Simulation summary

compound; symmetry; case; functional; result; observed
FeIr3; Cmmm, orthorhombic; -; r²SCAN, from the Fermi surface; mean free-carrier plasma frequency ω_pl 5.86 eV; -
Lu(BF4)F2; Pca2_1, orthorhombic; -; r²SCAN; "mass per unit volume 4.80 g/cm3; energy relative to competing phases -10 meV per atom; cohesive energy per atom 5.70 eV/atom"; -
SrSn2As2; R-3m; -; r²SCAN+rVV10; "ω_max(Γ) without LO-TO splitting 195 cm^-1; min. optical phonon freq. 64 cm^-1; frequency of Sr vibrating in phase with its periodic images 106 cm^-1"; -
divanadium pentoxide; Fdd2, orthorhombic; -; r²SCAN+rVV10; volume 16.0 Å3/atom; V2O5 (Pmmn): volume 12.91 Å³/atom (diffraction)
matlockite (PbClF); P4/nmm; -; DD-RSH-CAM with spin-orbit coupling; computed energy band gap 5.12 eV; optical gap 4.59 eV (single crystal, transmission edge)
SrIr2Ge2; I4/mmm, tetragonal; -; GGA-PBEsol; volume 18.6 Å3/atom; -
KNa2Cu3P2; R-3m, rhombohedral; temperature: 300, doping: 20; a constant relaxation time in r²SCAN; "Seebeck coefficient at 300 K and an electron concentration of 10²⁰ cm⁻³ in the constant relaxation time approximation -148 μV K⁻¹; Seebeck coefficient at 300 K and a hole concentration of 10²⁰ cm⁻³ in the constant relaxation time approximation 122 μV K⁻¹"; -
stannous telluride; P6_3/mmc, hexagonal; -; r²SCAN with spin-orbit coupling; signed inversion gap at the r2SCAN level (positive if normal, negative if inverted) -0.73 eV; -
Hg3ZrTe2Br6; R-3m; -; an independent-particle absorption spectrum (r²SCAN+rVV10, shifted to HSE06's gap); "refractive-index anisotropy at 589 nm 0.014; real refractive index (589 nm) 2.49; computed optical absorption edge minus bandgap 0.12 eV"; -
2H-YCuO2; P6_3/mmc, hexagonal; -; DD-r²SCANH with spin-orbit coupling; computed energy band gap 4.57 eV; YCuO2 (phase not stated): optical gap 3.5 eV
Zn2P2Se6; P-31c; -; a calculation of effective masses (r²SCAN on HSE06+D3's structure, without spin-orbit coupling); "average hole effective mass 0.70 m_e; conduction-band density of states effective mass 0.24 m_e; minimum directional electron effective mass 0.16 m_e; electron effective mass in the heaviest direction 0.68 m_e; energy separation to the next conduction band at the CBM 0.56 eV; valence-band DOS effective mass 2.91 m_e"; -
Th3GeC; Pm-3m; -; r²SCAN; formation energy -0.33 eV/atom; -